Calculations on the strontium nickel iridium oxide Sr<sub>2</sub>NiIrO<sub>6</sub> (P4/m) with r2SCAN (remark: the magnetic order is undecided) yield a largest local moment of 1.34 μB, a magnetization of 0.00 T, an absolute spin polarisation at the Fermi level of 0.0 % and a magnetic energy difference ΔE = E<sub>other</sub> − E<sub>FM</sub> (lowest-energy other order) of -4 meV per magnetic atom. With r2SCAN, we obtain for L12 GaFe<sub>3</sub> a largest local moment of 2.60 μB, a magnetization of 1.75 T, an absolute spin polarisation at the Fermi level of 48 % and a magnetic energy difference ΔE = E<sub>other</sub> − E<sub>FM</sub> (lowest-energy other order) of 155 meV per magnetic atom. As measured, GaFe3 (Fm-3m) has an ordered moment of 1.7 μB (for Fe). Calculations on MoCrOF<sub>4</sub> (P-1) with r²SCAN+U yield a largest local moment of 2.37 μB, a magnetization of 0.00 T and a magnetic energy difference ΔE = E<sub>other</sub> − E<sub>FM</sub> (lowest-energy other order) of -20 meV per magnetic atom. Calculations on CrBrCl (Cmc21) with r²SCAN+rVV10 yield a largest local moment of 3.42 μB, a magnetization of 0.00 T and a magnetic energy difference ΔE = E<sub>other</sub> − E<sub>FM</sub> (lowest-energy other order) of -21 meV per magnetic atom. Calculations on CsCrAs (P4/nmm) with r2SCAN yield a largest local moment of 3.49 μB, a magnetization of 0.40 T, an absolute spin polarisation at the Fermi level of 98 % and a magnetic energy difference ΔE = E<sub>other</sub> − E<sub>FM</sub> (lowest-energy other order) of 14 meV per magnetic atom. Calculations on the barium cobalt iron oxide Ba<sub>4</sub>CoFe<sub>3</sub>O<sub>11</sub> (P4/mmm) with r2SCAN yield a largest local moment of 3.59 μB, a magnetization of 0.76 T, an absolute spin polarisation at the Fermi level of 34 % and a magnetic energy difference ΔE = E<sub>other</sub> − E<sub>FM</sub> (lowest-energy other order) of 2 meV per magnetic atom. Calculations on TiRhSn (F-43m) with PBE yield a largest local moment of 0.34 μB, a magnetization of 0.11 T, an absolute spin polarisation at the Fermi level of 18 % and a magnetic energy difference ΔE = E<sub>other</sub> − E<sub>FM</sub> (lowest-energy other order) of 2 meV per magnetic atom. With PBE, we obtain for the calcium chromium vanadium oxide Ca<sub>2</sub>CrVO<sub>6</sub> (P2<sub>1</sub>/c) a largest local moment of 1.96 μB, a magnetization of 0.00 T and a magnetic energy difference ΔE = E<sub>other</sub> − E<sub>FM</sub> (lowest-energy other order) of -101 meV per magnetic atom. Calculations on the copper chromium vanadium oxide CuCr<sub>2</sub>VO<sub>6</sub> (R3) with r2SCAN yield a largest local moment of 2.42 μB, a magnetization of 0.72 T and a magnetic energy difference ΔE = E<sub>other</sub> − E<sub>FM</sub> (lowest-energy other order) of 15.5 meV per magnetic atom. Calculations on the uranium lead boride U<sub>7</sub>Pb<sub>2</sub>B<sub>10</sub> (P-3m1) with PBE yield a largest local moment of 1.83 μB, a magnetization of 0.08 T, an absolute spin polarisation at the Fermi level of 10 % and a magnetic energy difference ΔE = E<sub>other</sub> − E<sub>FM</sub> (lowest-energy other order) of 0.0 meV per magnetic atom. With r²SCAN+U+rVV10, we obtain for the manganese platinum oxide Mn<sub>2</sub>Pt<sub>3</sub>O<sub>8</sub> (C2/m) a largest local moment of 4.04 μB, a magnetization of 0.00 T and a magnetic energy difference ΔE = E<sub>other</sub> − E<sub>FM</sub> (lowest-energy other order) of -10 meV per magnetic atom. Calculations on the rubidium rhodium telluride RbRhTe<sub>3</sub> (P6<sub>3</sub>/mmc) with r²SCAN+rVV10 yield a largest local moment of 0.16 μB, a magnetization of 0.04 T, an absolute spin polarisation at the Fermi level of 41 % and a magnetic energy difference ΔE = E<sub>other</sub> − E<sub>FM</sub> (lowest-energy other order) of 15 meV per magnetic atom. With r²SCAN+U, we obtain for the lithium niobium vanadium fluoride LiNbVF<sub>6</sub> (P4<sub>2</sub>nm) a largest local moment of 2.25 μB, a magnetization of 0.00 T and a magnetic energy difference ΔE = E<sub>other</sub> − E<sub>FM</sub> (lowest-energy other order) of -6 meV per magnetic atom. With r²SCAN+U, we obtain for the cesium potassium nickel fluoride Cs<sub>2</sub>K<sub>2</sub>Ni<sub>3</sub>F<sub>10</sub> (I4/mmm) a largest local moment of 1.74 μB, a magnetization of 0.00 T and a magnetic energy difference ΔE = E<sub>other</sub> − E<sub>FM</sub> (lowest-energy other order) of -58.7 meV per magnetic atom. Calculations on beta-Fe<sub>2</sub>O<sub>5</sub>P with r²SCAN+U yield a largest local moment of 3.81 μB, a magnetization of 0.00 T and an absolute spin polarisation at the Fermi level of 0.0 %. Measurements on Fe2O5P (Pnma) find an ordered moment of 4.22 μB (for Fe, the larger of two iron sites, at 12.1 K). Calculations on Pr4Ni3O10 (I4/mmm) with r²SCAN+U (remark: 4f moments left out; the magnetic order is undecided) yield a largest local moment of 1.39 μB, a magnetization of 0.23 T, an absolute spin polarisation at the Fermi level of 100 % and a magnetic energy difference ΔE = E<sub>other</sub> − E<sub>FM</sub> (lowest-energy other order) of 0.0 meV per magnetic atom. Calculations on the copper beryllium oxide Cu<sub>2</sub>BeO<sub>3</sub> (I-4m2) with r2SCAN yield a largest local moment of 0.59 μB. Calculations on intermetallic Cs<sub>2</sub>KNbSn<sub>5</sub> (Cmcm) with r2SCAN yield a largest local moment of 0.03 μB, a magnetization of 0.01 T and an absolute spin polarisation at the Fermi level of 2 %. Calculations on YGd<sub>15</sub>O<sub>20</sub>Se<sub>4</sub> (Pm) with r2SCAN yield a largest local moment of 6.85 μB, a magnetization of 0.00 T and a magnetic energy difference ΔE = E<sub>other</sub> − E<sub>FM</sub> (lowest-energy other order) of -5 meV per magnetic atom. Calculations on the iron iodide FeI<sub>3</sub> (P6<sub>3</sub>/mcm) with r²SCAN+rVV10 yield a largest local moment of 3.78 μB, a magnetization of 0.00 T and a magnetic energy difference ΔE = E<sub>other</sub> − E<sub>FM</sub> (lowest-energy other order) of -41 meV per magnetic atom. With PBE, we obtain for the nickel arsenide Ni<sub>9</sub>As (P-1) a largest local moment of 0.48 μB, a magnetization of 0.38 T, an absolute spin polarisation at the Fermi level of 69 % and a magnetic energy difference ΔE = E<sub>other</sub> − E<sub>FM</sub> (lowest-energy other order) of 13 meV per magnetic atom. Calculations on the iron telluride FeTe<sub>2</sub> (Pa-3) with r2SCAN (remark: the magnetic order is undecided) yield a largest local moment of 3.18 μB, a magnetization of 0.00 T and an absolute spin polarisation at the Fermi level of 0.0 %. With r2SCAN, we obtain for intermetallic FeRu (Pm-3m) a largest local moment of 3.16 μB, a magnetization of 0.00 T and an absolute spin polarisation at the Fermi level of 0.0 %. Calculations on the sodium thallium iron oxide NaTlFe<sub>2</sub>O<sub>6</sub> (P2<sub>1</sub>/m) with r²SCAN+U yield a largest local moment of 3.60 μB, a magnetization of 0.88 T, an absolute spin polarisation at the Fermi level of 100 % and a magnetic energy difference ΔE = E<sub>other</sub> − E<sub>FM</sub> (lowest-energy other order) of 16.8 meV per magnetic atom. With r²SCAN+rVV10, we obtain for Ca3GeN (Pm-3m) a largest local moment of 0.29 μB, a magnetization of 0.06 T, an absolute spin polarisation at the Fermi level of 44 % and a magnetic energy difference ΔE = E<sub>other</sub> − E<sub>FM</sub> (lowest-energy other order) of 2 meV per magnetic atom. With PBEsol, we obtain for FeMgSiO<sub>4</sub> (Imm2) a largest local moment of 3.30 μB, a magnetization of 0.00 T and a magnetic energy difference ΔE = E<sub>other</sub> − E<sub>FM</sub> (lowest-energy other order) of -12 meV per magnetic atom. With r2SCAN, we obtain for the zirconium titanium boride Zr<sub>6</sub>Ti<sub>7</sub>B<sub>16</sub> (Immm) a largest local moment of 0.13 μB, a magnetization of 0.03 T, an absolute spin polarisation at the Fermi level of 12 % and a magnetic energy difference ΔE = E<sub>other</sub> − E<sub>FM</sub> (lowest-energy other order) of 5 meV per magnetic atom. Calculations on the cesium cobalt tantalum telluride CsCoTaTe<sub>4</sub> (I-4) with r2SCAN yield a largest local moment of 2.25 μB, a magnetization of 0.00 T and a magnetic energy difference ΔE = E<sub>other</sub> − E<sub>FM</sub> (lowest-energy other order) of -23 meV per magnetic atom. Calculations on the thorium uranium bismuth nitride ThUBiN (P4/nmm) with r2SCAN yield a largest local moment of 2.21 μB, a magnetization of 0.00 T, an absolute spin polarisation at the Fermi level of 0.0 % and a magnetic energy difference ΔE = E<sub>other</sub> − E<sub>FM</sub> (lowest-energy other order) of -7 meV per magnetic atom. With r²SCAN+rVV10, we obtain for KRuF6 (R-3m) a largest local moment of 1.62 μB, a magnetization of 0.00 T and a magnetic energy difference ΔE = E<sub>other</sub> − E<sub>FM</sub> (lowest-energy other order) of -3 meV per magnetic atom. With r²SCAN+U, we obtain for 1:2 ordered perovskite Ta<sub>2</sub>NiSr<sub>3</sub>O<sub>9</sub> a largest local moment of 1.72 μB, a magnetization of 0.00 T and a magnetic energy difference ΔE = E<sub>other</sub> − E<sub>FM</sub> (lowest-energy other order) of -1 meV per magnetic atom. With r2SCAN, we obtain for the manganese gold germanide Mn<sub>2</sub>AuGe (P4/mmm) a largest local moment of 4.07 μB, a magnetization of 0.00 T, an absolute spin polarisation at the Fermi level of 0.0 % and a magnetic energy difference ΔE = E<sub>other</sub> − E<sub>FM</sub> (lowest-energy other order) of -23.3 meV per magnetic atom.